First-principles data

Q: What does r2SCAN give for MgB (space group R-3m)?
A: The visible light transmittance of a 10 nm film is 40 %.

Task: estimate the G₀W₀@HSE06 result for Rb2Cu2TiS4 (space group P42/mcm) (on the r2SCAN structure).
Answer: computed band gap Eg 3.1 eV
When Rb2Cu2TiS4 (P42/mcm) is measured, the optical gap is 2.19 eV (at an unstated temperature, from optical measurements).